Compound	Space group	Case	measured	Functional	Remark	Result
GaAlNP	#156	uniaxial strain ∥ [11-20]: -2.25%, transverse dimensions constant	-	r²SCAN	-	mean NN distance 2.033 Å; shortest Ga–X distance (X in the first shell) 2.066 Å; maximum first-shell bond length around gallium 2.342 Å
Ag2SeS	#8	-	-	HSE06	doubtful: it relaxed to a cell whose proportions differ from the given one's by over 8%	volume per atom 22.0 A^3/atom
CoNi2Cu	P4/mmm	-	-	HSE06	-	formation energy -0.01 eV atom⁻¹
PbHg3ZnTe5	#160	-	-	r²SCAN	-	volumetric mass density 6.934 g/cm3; mean NN distance 2.814 Å; cell parameter a 4.592 Å; unit-cell parameter c 59.50 Å; average Pb-site bond length (4 nearest neighbors) 3.153 Å
Si	C2/m	+1% uniaxial strain along [100]	unstrained Si (Fd-3m): volume 20.02 Å³/atom (298 K, diffraction)	PET-OMat-S (machine-learned potential)	-	volume per atom 21.4 A^3/atom
PdAlO2	#194	-	-	PBEsol	-	bulk modulus B 204 GPa
CdZn2S2Se	#119	at the lattice parameters of MgZn2S2Se	-	mBJ	-	calculated band gap 2.93 eV
NiAu3	#123	-	-	EAM (force field)	-	lowest optical phonon frequency at Γ (imaginary shown as negative) 65.11 cm^-1
InAl3P3Sb	P3m1	-	-	SevenNet-0 (machine-learned potential)	without LO-TO splitting	highest optical phonon frequency at Γ 409 cm^-1
InAl2P3	#119	uniaxial strain ∥ [001]: +3%, transverse dimensions constant	-	r²SCAN	-	E(ε) − E(0) 7.400 meV per atom; applied uniaxial stress (σ > 0 for tension) 3.575 GPa
Ti3MoGe2	P-3m1	-	-	vdW-DF-cx	-	DOS within ~0.2 eV of EF 0.744 states/eV per atom
Si3CGe2	#119	-2.4% [110] uniaxial strain	-	r2SCAN+rVV10	-	volume per atom 16.8 A^3/atom
Cu2HfS3	#11	-	-	PET-OMat-S (machine-learned potential)	-	shear modulus (VRH average) 29.03 GPa; polycrystalline Young's modulus (Hill) 75.14 GPa; ν_VRH 0.294; longitudinal sound speed in the polycrystalline material 4.141 km s⁻¹; polycrystalline shear wave velocity 2.235 km s⁻¹; Debye temperature from elastic constants 277.7 K
Cr2MoCo	#225	-	-	PBEsol	doubtful: a reported test of magnetic order or of stability may not show what is said of it	max. atomic spin moment ms 1.147 Bohr magnetons
RbCd4P2As	#123	-	-	PBEsol	doubtful: the gap is so narrow that the bands may be inverted	hole conductivity effective mass (directional harmonic mean) 0.090 m_0
K4Pt2Se3S	#5	-	-	PBEsol	-	volume per atom 25.7 A^3/atom